Computed values

MS-B86bl gives ScAgSe2 (space group P-421m) a reciprocal of the direction-averaged inverse hole effective mass of 0.409 mₑ.
r2SCAN+D3(BJ) gives triclinic C₁₄H₁₂N₂Se₄ (space group No. 2) a volume per atom of 10.9 A^3/atom.
PBEsol+DMFT gives VPd5Te (space group P4/mmm) (-1.5% uniaxial strain along [001]) a maximum PM-phase persistent d-shell moment of 2.198 Bohr magnetons and a highest instantaneous on-site magnetic moment of the d electrons of 2.675 Bohr magnetons.
r2SCAN+rVV10 predicts that HfSe2 (space group P42/nmc) has a reciprocal of the direction-averaged inverse hole effective mass of 0.310 mₑ.
HSEsol gives trigonal Hg₂Be₂SeTe₃ (space group No. 156) (biaxial ε∥ = +0.8%, (101̄0) plane) a calculated minimum direct band gap of 0.265 eV.
GFN1-xTB (tight binding) gives Nb7Pb (space group I4/mmm) a volume per atom of 19.7 A^3/atom.
PBEsol+D3(BJ) gives rhombohedral CB₄Cl₆O (space group No. 160) a calculated Eg of 4.02 eV.
PBEsol gives a 2D slab of InGaSSe a reciprocal of the direction-averaged inverse hole effective mass of 0.699 mₑ.
optB88-vdW predicts that cubic Si (space group No. 221) (biaxial ε∥ = +0.75%, (001) plane) has a mean density of states in a window of roughly ±0.2 eV centred on EF of 0.460 states/eV per atom and an average Fermi velocity of 12.80 10⁵ m/s.
LDA predicts that orthorhombic Na₂Ga₂SeTe₃ (space group No. 42) (biaxial ε∥ = +2.4%, (010) plane) (remark: doubtful: the gap is so narrow that the bands may be inverted) has a reciprocal of the direction-averaged inverse hole effective mass of 0.493 mₑ.
r2SCAN gives tetragonal SrCaSn₂O₆ (space group No. 123) a calculated minimum direct band gap of 2.435 eV.
SevenNet-l3i5 (machine-learned potential) gives V5RuFe4 (space group P4/mmm) a second-order elastic constant C44 of 38.51 GPa, a Poisson's ratio (Voigt–Reuss–Hill average) of 0.408, a longitudinal acoustic velocity (polycrystalline average) of 5.822 km/s, an isotropic aggregate VS of 2.299 km/s and an elastic Debye temperature θD of 335.6 K.
MACE-MPA-0 (machine-learned potential) predicts that LaYTi2O6 (space group P4/mmm) has a volume per atom of 12.1 A^3/atom.
r2SCAN predicts that RbTlZn2P2 (space group P-3m1) has a volume per atom of 24.8 A^3/atom.
rVV10 gives triclinic C₁₀HgMn₂O₁₀ (space group No. 2) a volume per atom of 15.3 A^3/atom. Experimentally, C10HgMn2O10 (P-1) has a volume of 16.19 Å³/atom (diffraction).
GW (G0W0 from r2SCAN) gives a sheet of GaB3N2P2 (-1% uniaxial strain in its plane, at right angles to a shortest lattice vector) a calculated minimum direct band gap of 3.827 eV.
r2SCAN gives rhombohedral In₄BNP₄ (space group No. 160) (fixed Ga₄BNP₄ cell) an average nearest-neighbour interatomic distance of 2.124 Å and an average In-site bond length (first coordination sphere) of 2.255 Å.
PBEsol predicts that rhombohedral AuYO₂ (space group No. 166) (remark: doubtful) has a reciprocal of the direction-averaged inverse hole effective mass of 0.523 mₑ.
PBEsol gives fcc Ru a volume per atom of 13.4 A^3/atom. In the lab, Ru (P63/mmc) shows a volume of 13.57 Å³/atom (diffraction).
PET-OMAD-S (machine-learned potential) predicts that V3Sb (space group Cmcm) has a Voigt–Reuss–Hill shear modulus of 67.30 GPa, a Hill Young's modulus EH of 175.7 GPa, a Poisson's ratio (Voigt–Reuss–Hill average) of 0.305, a longitudinal acoustic velocity (polycrystalline average) of 5.574 km/s, an isotropic aggregate VS of 2.952 km/s and an elastic Debye temperature θD of 400.5 K.
SOGGA gives trigonal ordered PtSe₁.₂Te₀.₈ (space group No. 164) a mean density of states in a window of roughly ±0.4 eV centred on EF of 0.377 states/eV per atom.
PBEsol gives rhombohedral Sr₂TiBiSe₆ (space group No. 148) a volume per atom of 27.2 A^3/atom.
r2SCAN gives tetragonal Ta₄V₂FeCo (space group No. 123) a magnetization M of 0.12 μB/atom.
r2SCAN+rVV10 predicts that trigonal MoHf₂Se₃Te₃ (space group No. 156) has a mean density of states in a window of roughly ±0.2 eV centred on EF of 0.265 states/eV per atom.